Simulation summary

ordered Zr0.4Hf0.6N (I4/mmm) / PBEsol / crystal density: 11.37 g/cm^3 / mean nearest-neighbor separation: 2.238 Å / lattice parameter along the a axis: 3.193 Å / c-axis length: 22.58 Å / average Hf-site bond length (6 nearest neighbors): 2.251 Å
NiCuAl4 (P4/mmm) / PBEsol / crystal density: 4.151 g/cm^3 / mean nearest-neighbor separation: 2.452 Å / lattice parameter along the a axis: 4.093 Å / c-axis length: 5.497 Å / average Ni-site bond length (10 nearest neighbors): 2.506 Å
NbW2 (P-3m1) / PBEsol / crystal density: 15.27 g/cm^3 / mean nearest-neighbor separation: 2.712 Å / lattice parameter along the a axis: 3.006 Å / c-axis length: 6.400 Å / average W-site bond length (12 nearest neighbors): 2.869 Å
PtSi (Pm-3m), P = 12 GPa / PBEsol / crystal density: 13.77 g/cm^3 / mean nearest-neighbor separation: 2.595 Å / shortest interatomic distance involving Pt: 2.595 Å; vs measured: PtSi (Pnma) at ambient pressure: density 12.4 g/cm³ (300 K)
wurtzite CdS (P63mc) / PBE / crystal density: 4.594 g/cm^3 / mean nearest-neighbor separation: 2.568 Å / lattice parameter along the a axis: 4.200 Å / c-axis length: 6.836 Å / shortest interatomic distance involving Cd: 2.568 Å; vs measured: density 4.82 g/cm³ (300 K), a = 5.83 Å
EuAgNiP2 (I-4m2) / PBEsol / crystal density: 7.834 g/cm^3 / mean nearest-neighbor separation: 2.488 Å / lattice parameter along the a axis: 4.017 Å / c-axis length: 9.994 Å / average Eu-site bond length (16 nearest neighbors): 3.132 Å
SrSnO3 (Imma) / r2SCAN / crystal density: 6.333 g/cm^3 / mean nearest-neighbor separation: 2.149 Å / lattice parameter along the a axis: 5.727 Å / b-axis lattice constant: 8.066 Å / c-axis length: 5.774 Å / shortest interatomic distance involving Sn: 2.059 Å; vs measured: SrSnO3 (orthorhombic, Pnma): density 6.56 g/cm³ (powder, X-ray density)
D019 Ti3Sn / PBEsol / crystal density: 6.279 g/cm^3 / mean nearest-neighbor separation: 2.881 Å / lattice parameter along the a axis: 5.837 Å / c-axis length: 4.702 Å / average Ti-site bond length (12 nearest neighbors): 2.903 Å; vs measured: density 6 g/cm³, a = 5.916, c = 4.764 Å (hexagonal D0_19, literature value)